Crystal	Space group	System	Method	Remark	Result	lab value
rock-salt tin monoarsenide	-	P = 1.5 GPa	r2SCAN	-	volume 23 Å³ per atom	-
rhombohedral tetraaluminium tricarbide	-	+0.75% strain applied along the [0001] axis	LDA	-	energy relative to the unstrained cell 0.696 meV/atom; uniaxial stress, positive in tension 2.746 GPa	-
PdBi	P63/mmc, No. 194	-	PBEsol	-	volume 22 Å³ per atom	volume = 22.04 Å³/atom (diffraction)
B3 aluminum monophosphide	-	-	r²SCAN+D3(BJ)	-	volume 20 Å³ per atom	-
titanium orthosilicate (TiSiO4)	I-4m2, No. 119	-	rigid-ion Morse (force field)	without LO-TO splitting	top optical phonon 1057 cm⁻¹	-
YNi2P2	I4/mmm	-	PET-OMat-S (machine-learned potential)	-	energy of formation -1.0 eV per atom	-
2H-stannic sulfide	-	under biaxial strain of +1.6% in the (0001) plane	PBE+D3(BJ)	-	shear modulus (Hill average) 22.38 GPa; Young's modulus (Hill average) 54.78 GPa; elastic constant C11 114.0 GPa; elastic constant C12 28.85 GPa; elastic constant C13 13.85 GPa	-
halite (common salt)	-	-	PBEsol	-	hole mass (harmonic mean over directions) 1.249 m_e; shear modulus (Hill average) 15.21 GPa; Young's modulus (Hill average) 38.16 GPa; elastic constant C11 55.06 GPa; elastic constant C12 11.29 GPa; elastic constant C44 11.88 GPa	shear modulus = 15.3 GPa (halite), Young's modulus = 40.1 GPa, C11 = 49 GPa (NaCl structure, 298 K, adiabatic), C12 = 12.4 GPa (cubic, single crystal), C44 = 12.6 GPa (single crystal, 298 K, adiabatic)
ordered Mg0.25Zn0.75O	Cm, No. 8	-	PBEsol	-	volume 12 Å³ per atom	-
KTcSe4	I41/a	-	PBEsol	without LO-TO splitting	top optical phonon 340 cm⁻¹	-
Y3MgTl2	P-3m1	-	LDA	-	bulk modulus 66 GPa	-
β-carborundum	-	P = 3 GPa	GFN1-xTB (tight binding)	-	volume 11 Å³ per atom	SiC (F-43m) at ambient pressure: volume = 10.35 Å³/atom (diffraction)